With PET-MAD-S 1.6 (machine-learned potential), we obtain for NaAg<sub>3</sub>Al (P6/mmm) a formation energy per atom of -0.03 eV atom⁻¹.
Calculations on Cu<sub>6</sub>SnGa (Pmm2) with r²SCAN yield an average DOS within approximately ±0.2 eV of the Fermi level of 0.269 states/eV per atom.
Calculations on ordered In<sub>0.5</sub>Al<sub>0.5</sub>P (P3m1) (under biaxial strain of +1% in the (0001) plane, other dimensions fixed) with PBE (remark: doubtful) yield a ⟨ε<sub>∞</sub>⟩ of 9.395.
With r²SCAN, we obtain for HfZn<sub>2</sub> (Fd-3m) (at the lattice parameters of HfW<sub>2</sub>) an average DOS within approximately ±0.2 eV of the Fermi level of 1.080 states/eV per atom.
With MACE-MPA-0 (machine-learned potential), we obtain for Ag<sub>3</sub>CuAu<sub>8</sub> (C222) a mean atomic volume of 20.3 Å^3/atom.
Calculations on Lu<sub>4</sub>O<sub>3</sub>S<sub>3</sub> (Cm) with PBE (remark: doubtful) yield a m<sub>e</sub>* of 1.17 m_0.
With WC, we obtain for ordered In<sub>0.75</sub>Al<sub>0.25</sub>P<sub>0.5</sub>As<sub>0.5</sub> (Pmm2) (chemically ordered, Pm) (remark: doubtful: it includes the strain energy of another functional's geometry) a total-energy difference E − E(ordered Pmm2) of -1.985 meV/atom.
Calculations on LaYAl2O6 (I-42m) (+1% uniaxial strain along [001]) with PBEsol yield a theoretical electronic band gap of 3.52 eV.
Calculations on ordered Ga<sub>0.5</sub>Al<sub>0.5</sub>N (R3m) (+0.75% [11-20] uniaxial strain) with PBEsol yield a wavenumber of the lowest-lying optical phonon at the Brillouin zone centre (negative if imaginary) of 175.0 1/cm and a ⟨ε<sub>∞</sub>⟩ of 5.197. Experiment gives Ga0.5Al0.5N (alloy, P63mc) an electronic permittivity of 4.4 (film, in the basal plane, infrared ellipsometry).
Calculations on ZnSn<sub>2</sub>O<sub>5</sub> (Cmcm) with revTPSS (remark: doubtful: it includes the strain energy of another functional's geometry) yield a formation energy per atom of -1.63 eV atom⁻¹.
Calculations on ordered Mg<sub>0.4</sub>Zn<sub>0.6</sub>O (Imm2) with PBEsol yield a lattice constant a of 3.244 Å, a b-axis length of 16.18 Å, a cell length c of 4.516 Å, a mass density of 4.552 g/cc, an average nearest-neighbor distance of 1.970 Å and a distance from oxygen to the closest atom in its first coordination shell of 1.965 Å.
With revPBE+D3(BJ), we obtain for In<sub>2</sub>AlN<sub>3</sub> (Cmc2<sub>1</sub>) ((100) in-plane biaxial strain of -0.8%) a theoretical electronic band gap of 1.13 eV.
Calculations on Nb<sub>3</sub>WO<sub>8</sub> (P2/m) (under biaxial strain of +2% in the (001) plane, other dimensions fixed) with r²SCAN yield an average DOS within approximately ±0.4 eV of the Fermi level of 0.445 states/eV per atom and a mean biaxial stress (tension positive) of 10.44 GPa.
With rev-vdW-DF2, we obtain for MoReTe4 (P-6m2) a mass density of 8.604 g/cc, an average nearest-neighbor distance of 2.719 Å, a lattice constant a of 3.588 Å, a cell length c of 13.72 Å and an average Te-site bond length (3 nearest neighbors) of 2.719 Å.
With PBE, we obtain for RbKHgO<sub>2</sub> (I4mm) (+2.4% [001] uniaxial strain) a lattice constant a of 4.092 Å, a cell length c of 14.63 Å, a mass density of 4.843 g/cc, an average nearest-neighbor distance of 2.346 Å and a mean transverse strain ε<sub>trans</sub> of -0.939 %.
Calculations on PbTi<sub>2</sub>SiO<sub>8</sub> (P3m1) with PBEsol (remark: doubtful) yield a hole effective mass (harmonic mean over directions) of 2.517 m_0.
With SevenNet-0 (machine-learned potential), we obtain for AgAl (P-6m2) (uniaxial strain ∥ [0001]: +2.4%, transverse dimensions constant) (remark: without LO-TO splitting) an ω<sub>max</sub>(Γ) of 217 1/cm.
With PET-OMat-S (machine-learned potential), we obtain for magnesium telluride (MgTe) (P6<sub>3</sub>mc) (+1% [11-20] uniaxial strain) a total energy per atom referenced to zero strain of 0.293 meV/atom and a tension-positive uniaxial stress of 0.281 GPa.
Calculations on antiperovskite Mn3PdN (Pm-3m) with PBEsol (remark: not the ground state; doubtful) yield a VRH shear modulus G of 49.63 GPa, a VRH-averaged elastic modulus E of 131.8 GPa, a stiffness matrix element C11 of 185.9 GPa, a Voigt-Reuss-Hill Poisson ratio ν<sub>VRH</sub> of 0.328, a polycrystalline longitudinal sound velocity of 4.843 km s⁻¹ and a S-wave velocity of the polycrystalline material of 2.452 km s⁻¹.
Calculations on Rb<sub>2</sub>PtH<sub>6</sub> (Fm-3m) with GW (G0W0@PBE) yield a theoretical minimum direct band gap of 6.460 eV.
With PBE, we obtain for BaAl<sub>2</sub>ZrO<sub>6</sub> (R32) (remark: doubtful: it includes the strain energy of another functional's geometry) a formation energy per atom of -2.94 eV atom⁻¹.
Calculations on hafnium diselenide (HfSe<sub>2</sub>) (I4<sub>1</sub>/amd) with PBE yield a theoretical minimum direct band gap of 0.588 eV. In experiments on HfSe2 (1T, P-3m1), the smallest direct gap is 2.02 eV (reflectivity).
Calculations on PbCdS<sub>2</sub> (P4/mmm) (at the lattice parameters of SnCdS<sub>2</sub>) with rVV10 yield a K<sub>0</sub> of 73 GPa.
Calculations on NaTaSeS (P-6m2) with LDA yield a wavenumber of the lowest-lying optical phonon at the Brillouin zone centre (negative if imaginary) of 39.19 1/cm.